First-principles data

At the DFT-PBEsol level, GaFe₁₂Ge₃ in Imm2, orthorhombic (spins alternating (010) planes) shows a theoretical density of 8.862 g/cm3 and an avg. NN distance rNN of 2.456 Å.
According to DFT-r2SCAN, Ga₄Rh₂Sc in R3̄m, rhombohedral has a theoretical density of 7.899 g/cm3, an avg. NN distance rNN of 2.546 Å, an a-axis length of 4.316 Å, a lattice parameter c of 20.70 Å and a mean distance between the rhodium site and the 11 closest atoms of 2.737 Å.
At the DFT-r2SCAN level, Cu₄Ru₃Co in P4mm, tetragonal shows a theoretical density of 10.43 g/cm3, an avg. NN distance rNN of 2.502 Å, an a-axis length of 3.728 Å, a lattice parameter c of 7.060 Å and a mean distance between the ruthenium site and the 12 closest atoms of 2.597 Å.
According to DFT-r2SCAN, Al₄CuNiMo₂ in Amm2, orthorhombic has a theoretical density of 6.392 g/cm3, an avg. NN distance rNN of 2.618 Å, an a-axis length of 4.369 Å, a b-axis length of 5.618 Å, a lattice parameter c of 8.933 Å and a mean distance between the molybdenum site and the 14 closest atoms of 2.803 Å.
According to DFT-PBEsol, CsNa2Bi in Pmmn has a theoretical density of 4.050 g/cm3, an avg. NN distance rNN of 3.420 Å, an a-axis length of 5.475 Å, a b-axis length of 7.539 Å, a lattice parameter c of 7.706 Å and a mean distance between the cesium site and the 16 closest atoms of 4.321 Å.
According to DFT-PBEsol, ordered FeP₀.₂₅Sb₀.₆₂₅As₀.₁₂₅ in Cm, monoclinic (remark: doubtful) has a theoretical density of 8.459 g/cm3, an avg. NN distance rNN of 2.293 Å, an a-axis length of 11.20 Å, a b-axis length of 6.633 Å, a lattice parameter c of 8.403 Å and a conventional-cell β of 131.4 °.
According to DFT-PBEsol, Pd₆Si in P4/mmm, tetragonal has a theoretical density of 10.71 g/cm3, an avg. NN distance rNN of 2.503 Å, an a-axis length of 3.890 Å, a lattice parameter c of 6.829 Å and an average distance from the Pd site to its first coordination shell of 2.684 Å.
At the DFT-HSE06 level, ordered W₀.₅Mo₀.₅O₃ in P3m1, trigonal (P3m1 order with 33% unlike pairs) shows a theoretical density of 5.577 g/cm3, an avg. NN distance rNN of 1.763 Å, an a-axis length of 5.389 Å and a lattice parameter c of 13.35 Å.
According to DFT-HSE06, SiGeS4 in C2 has a theoretical density of 2.702 g/cm3, an avg. NN distance rNN of 2.158 Å, an a-axis length of 11.29 Å, a b-axis length of 17.68 Å, a lattice parameter c of 7.980 Å and a conventional-cell β of 135.0 °.
At the DFT-r2SCAN level, CoFeVTi in F4̄3m, cubic (-1.6% biaxial strain in the (001) plane) shows a theoretical density of 7.171 g/cm3, an avg. NN distance rNN of 2.524 Å, a minimum distance from V to its nearest neighbors of 2.524 Å, a largest V–ligand distance in the first coordination shell of 2.524 Å and an out-of-plane strain ε⊥ for the (001) orientation of 1.119 %.
At the DFT-PBEsol level, fct PtCo shows a theoretical density of 16.33 g/cm3, an avg. NN distance rNN of 2.623 Å, an a-axis length of 2.656 Å, a lattice parameter c of 3.662 Å and a mean distance between the cobalt site and the 12 closest atoms of 2.634 Å. When it is measured, a = 2.691, c = 3.684 Å (diffraction). When PtCo (phase not stated) is measured, the density is 15.74 g/cm³ (annealed, partially ordered).
According to DFT-r2SCAN, Pb7Se6Te in R3m has a theoretical density of 6.219 g/cm3, an avg. NN distance rNN of 2.872 Å, an a-axis length of 4.217 Å, a lattice parameter c of 106.7 Å and a mean distance between the lead site and the 4 closest atoms of 3.044 Å.
At the r2SCAN+rVV10 level, VMo₃Se₈ in Imm2, orthorhombic shows a theoretical density of 6.544 g/cm3, an avg. NN distance rNN of 2.510 Å, an a-axis length of 3.313 Å, a b-axis length of 25.85 Å, a lattice parameter c of 5.751 Å and a mean distance between the selenium site and the 3 closest atoms of 2.517 Å.
According to DFT-PBEsol, hcp metallic lithium in P6₃/mmc, hexagonal has a theoretical density of 0.570 g/cm3, an avg. NN distance rNN of 3.033 Å, an a-axis length of 3.033 Å, a lattice parameter c of 5.078 Å and a mean distance between the lithium site and the 12 closest atoms of 3.059 Å. As measured, Li (P63/mmc) has a density of 0.544 g/cm³ (hcp, 78 K, X-ray diffraction) and a = 3.111 Å (β (A3, hcp), below 78 K).
At the DFT-r2SCAN level, CaCoIn2 in Cmcm shows a theoretical density of 6.393 g/cm3, an avg. NN distance rNN of 2.724 Å, an a-axis length of 4.296 Å, a b-axis length of 10.57 Å, a lattice parameter c of 7.520 Å and a mean distance between the cobalt site and the 9 closest atoms of 2.822 Å.
At the DFT-r2SCAN level, CrNa₃Br₆ in P3̄1c, trigonal shows a theoretical density of 3.472 g/cm3, an avg. NN distance rNN of 2.652 Å, an a-axis length of 7.210 Å, a lattice parameter c of 12.76 Å and an average distance from the Br site to its first coordination shell of 2.535 Å.
According to DFT-PBEsol, Hg₆SSe₂Te₃ in Pmm2, orthorhombic has a theoretical density of 7.932 g/cm3, an avg. NN distance rNN of 2.673 Å, an a-axis length of 4.452 Å, a b-axis length of 13.37 Å, a lattice parameter c of 6.246 Å and a mean distance between the mercury site and the 4 closest atoms of 2.723 Å.
At the r2SCAN+D3(BJ) level, Al2P4N3As3 in Amm2 shows a theoretical density of 3.535 g/cm3, an avg. NN distance rNN of 1.951 Å, an a-axis length of 5.148 Å, a b-axis length of 3.367 Å and a lattice parameter c of 24.10 Å.
At the DFT-PBEsol level, Ni₅Ta₃ in Cmmm, orthorhombic shows a theoretical density of 13.37 g/cm3, an avg. NN distance rNN of 2.570 Å, an a-axis length of 7.458 Å, a b-axis length of 7.706 Å, a lattice parameter c of 3.616 Å and a mean distance between the nickel site and the 12 closest atoms of 2.633 Å.
At the r2SCAN+D3(BJ) level, face-centered cubic argon (at 4 GPa) shows a theoretical density of 2.556 g/cm3. In the lab, Ar (fcc, Fm-3m) at ambient pressure shows a density of 1.623 g/cm³ (at low temperature).
According to DFT-r2SCAN, In5PSb4 in R3m has a theoretical density of 5.454 g/cm3, an avg. NN distance rNN of 2.750 Å, an a-axis length of 4.546 Å, a lattice parameter c of 55.73 Å and a mean distance between the phosphorus site and the 4 closest atoms of 2.676 Å.
At the DFT-r2SCAN level, AgInS in R3̄m, rhombohedral shows a theoretical density of 5.785 g/cm3, an avg. NN distance rNN of 2.493 Å, an a-axis length of 6.205 Å, a lattice parameter c of 26.32 Å and a mean distance between the silver site and the 2 closest atoms of 2.375 Å.
According to DFT-HSE06, ordered K₀.₂₅Rb₀.₇₅LiTe in P1̄, triclinic has a theoretical density of 3.621 g/cm3, an avg. NN distance rNN of 3.106 Å, an a-axis length of 9.307 Å, a b-axis length of 9.308 Å and a lattice parameter c of 9.840 Å.
According to DFT-PBEsol, ZnCdBeSe₃ in Imm2, orthorhombic has a theoretical density of 5.282 g/cm3, an avg. NN distance rNN of 2.384 Å, an a-axis length of 3.926 Å, a b-axis length of 3.927 Å, a lattice parameter c of 17.28 Å and a mean distance between the beryllium site and the 4 closest atoms of 2.285 Å.